Computed values

| formula | symmetry | case | observed | theory | remark | result |
|---|---|---|---|---|---|---|
| GeHfO4 | P21/m, #11 | +3% strain applied along the [100] axis | unstrained GeHfO4 (I41/a): volume = 10.34 Å³/atom (diffraction) | PBEsol | - | volume 17.7 Å³ per atom |
| LuHf2Zr | Pmm2, #25 | - | - | PET-OMat-S (machine-learned potential) | - | shear modulus (Hill average) 54.15 GPa; Young's modulus (Hill average) 133.6 GPa; Poisson's ratio (Hill average) 0.233; longitudinal speed of sound in a polycrystal 3.788 km/s; transverse speed of sound in a polycrystal 2.235 km/s; elastic Debye temperature 256.1 K |
| VNiSi4 | R-3m, #166 | - | - | PBEsol | - | density 4.447 g/cm³; mean distance to the nearest neighbour 2.341 Å; lattice constant a 3.644 Å; lattice constant c 21.63 Å; mean distance from the V site to its 8 nearest neighbours 2.505 Å |
| MgOsO3 | R-3 | - | - | SevenNet-l3i5 (machine-learned potential) | doubtful: it relaxed to a cell whose proportions differ from the given one's by over 8% | lowest optical phonon at the zone centre (negative if imaginary) 132.0 cm⁻¹ |
| Au3Zn | Pm-3m, #221 | - | Au3Zn (Cmce): volume = 16.26 Å³/atom (diffraction) | PBE | - | volume 17.1 Å³ per atom |
| Ni2AlSb | P4mm, #99 | - | - | PBE | - | density of states within about 0.2 eV of the Fermi level 0.418 states/eV per atom; mean Fermi velocity 5.012 10⁵ m/s |
| Pb2SnHfO6 | R3m, #160 | - | - | PBE | - | energy relative to the P4/mmm structure -28.98 meV/atom |
| MgZn3O4 | C2/m | - | - | LDA | - | energy of formation -1.94 eV per atom |
| moissanite-6H (SiC) | - | +0.5% strain applied along the [11-20] axis | unstrained SiC (6H, P63mc): band gap = 2.86 eV (300 K) | HSE06@PBE | - | theoretical band gap 2.88 eV |
| La2ScAlO6 | P4/mmm, #123 | at 1.5 gigapascals | - | PBE | - | volume 12.3 Å³ per atom |
| Sc2GaN3 | P-3m1 | -1% biaxial strain in the (0001) plane | - | GW (G0W0@PBE) | - | theoretical smallest direct gap 2.897 eV |
| Ag2CuSn | P21/m, #11 | - | - | PBE | - | shortest distance from Sn to its first shell of neighbours 2.746 Å; longest distance from Sn to its first shell of neighbours 3.291 Å |